First-principles data

Compound & Symmetry & Case & experimental value & Method & Remark & Result \\
\hline
Al1 Co1 Cu1 Ni1 & Pmmm, no. 47 & - & - & SevenNet-0 (machine-learned potential) & doubtful: it relaxed to a cell whose proportions differ from the given one's by over 8% & volume 11.6 Å³ per atom \\
LuSiO & R-3m & +2.25% shear strain between [11-20] and [1-100] & - & DFT (PBEsol) & - & hole mass (harmonic mean over directions) 0.543 m_e; energy relative to the unstrained cell 1.667 meV/atom; shear stress 1.492 GPa \\
rhombohedral graphite (carbon) & R$\bar{3}$m, no. 166 & +1.5% [11$\bar{2}$0] uniaxial strain & - & rev-vdW-DF2 & - & energy relative to the unstrained cell 6.009 meV/atom; uniaxial stress, positive in tension 14.70 GPa \\
Cu1 Ir1 Mg2 O6 & R3, no. 146 & - & - & PET-OMat-S (machine-learned potential) & - & bulk modulus 140 GPa \\
Ce1 F1 N1 & R$\bar{3}$m, no. 166 & +1.8% shear, axes [1$\bar{1}$00] and [0001] & - & DFT (r2SCAN) & doubtful & mean electron mass 6.34 electron masses \\
Cr7 Ge1 & Pm$\bar{3}$, no. 200 & under biaxial strain of +1% in the (111) plane & - & DFT-LDA & - & density of states within about 0.2 eV of the Fermi level 0.989 states/eV per atom \\
Hf1 N2 Pb1 & P4/nmm, no. 129 & - & - & DFT (r2SCAN) & - & hole mass (harmonic mean over directions) 0.281 m_e \\
Ge3 N8 Si3 & R3, no. 146 & under biaxial strain of -0.75% in the (0001) plane & - & DFT (PBEsol) & - & energy relative to the unstrained cell 1.941 meV/atom; mean in-plane stress, positive in tension -3.909 GPa \\
Ge4 Ru3 & R$\bar{3}$m, no. 166 & - & - & DFT (PBEsol) & doubtful: the average over energy may be far from the value at the Fermi level itself, and can even change the other way & density of states within about 0.2 eV of the Fermi level 0.526 states/eV per atom \\
La1 Se1 Te1 Tl1 & R3m, no. 160 & - & - & BLYP & - & energy of formation -1.41 eV per atom \\
PtPd5 & P-62m & - & - & BEEF-vdW & - & computed band gap 0.00 eV \\
Co1 N5 Zr4 & I4/m, no. 87 & - & - & LDA (VWN) & not the ground state & net moment 0.24 μB per atom \\
Ca1 Cu2 Si2 & I4/mmm, no. 139 & external pressure of 16 GPa & - & DFT (r2SCAN) & - & computed band gap 0.00 eV \\
SrCa3Rh2Ag2N2 & Fmmm & - & - & DFT (r2SCAN) & - & volume 19.9 Å³ per atom \\
As4 Se7 Sn1 & P$\bar{3}$m1, no. 164 & - & - & r²SCAN+rVV10 & - & volume 23.6 Å³ per atom \\
Ba1 O12 Sc2 Te4 & P$\bar{1}$, no. 2 & -3.6% [100] uniaxial strain & - & sX-LDA & - & computed band gap 4.45 eV \\
Ni3 Pd3 Pt2 & Pmmm, no. 47 & - & - & vdW-DF-cx & - & density of states within about 0.2 eV of the Fermi level 1.587 states/eV per atom; spin polarisation near the Fermi level -48.68 %; largest spin moment on one atom 0.716 μB \\
In3GaSn4 & Cmmm & - & - & DFT (r2SCAN) & - & energy of formation 0.14 eV per atom \\
Se3 V2 & C2/m, no. 12 & - & - & vdW-DF-C09 & - & computed band gap 0.00 eV \\
Au6 Ge1 In1 & Pmmm, no. 47 & - & - & MACE-MPA-0 (machine-learned potential) & - & volume 19.1 Å³ per atom \\
Pt9AuSn2 & P4/mmm & +3% biaxial strain in the (001) plane, other dimensions held & - & r²SCAN+rVV10+SOC & - & density of states within about 0.4 eV of the Fermi level 0.785 states/eV per atom \\
C1 N4 Si2 & Aea2, no. 41 & +0.5% [010] uniaxial strain & - & WC & - & mean electron mass 0.92 electron masses \\
bismuth monotelluride & Fm$\bar{3}$m, no. 225 & under biaxial strain of +0.75% in the (001) plane & - & DFT (PBEsol) & - & density of states within about 0.2 eV of the Fermi level 0.772 states/eV per atom; mean Fermi velocity 11.97 10⁵ m/s; energy relative to the unstrained cell 1.536 meV/atom; mean in-plane stress, positive in tension 1.034 GPa \\
In3 S1 Se2 & P3m1, no. 156 & external pressure of 1.5 GPa & - & MACE-MPA-0+D3(BJ) (machine-learned potential) & - & volume 27.8 Å³ per atom \\
Sc4CoNi3Ga8 & Cm & - & - & hybrid DFT (HSE06) & - & density of states within about 0.4 eV of the Fermi level 0.385 states/eV per atom \\
Al4 S2 Se3 & C2/m, no. 12 & - & - & DFT-LDA & doubtful: it includes the strain energy of another functional's geometry & energy of formation -0.81 eV per atom \\
trichromium silicide & Fm$\bar{3}$m, no. 225 & - & Cr3Si (Pm-3n): volume = 11.81 Å³/atom (diffraction) & revTPSS & doubtful & volume 11.5 Å³ per atom \\
Cd2 Mg1 S4 Zn1 & P$\bar{4}$2m, no. 111 & - & - & PET-MAD-S 1.6 (machine-learned potential) & - & shear modulus (Hill average) 20.95 GPa; Young's modulus (Hill average) 56.63 GPa; elastic constant C11 79.26 GPa; elastic constant C12 54.96 GPa; elastic constant C13 56.24 GPa; elastic constant C33 79.78 GPa \\
Ba1 N3 W1 & C2/m, no. 12 & - & - & DFT-LDA & - & computed band gap 1.07 eV \\
Ag1 Au2 In2 Pt1 & R3m, no. 160 & external pressure of 1.5 GPa & - & SevenNet-0 (machine-learned potential) & - & volume 21.7 Å³ per atom \\
Pd1 Ta7 & Pm$\bar{3}$, no. 200 & - & - & DFT (PBEsol) & - & volume 17.5 Å³ per atom \\
alpha-carbon tetrafluoride & - & - & - & HSE06+D3 & - & computed smallest direct gap 11.90 eV \\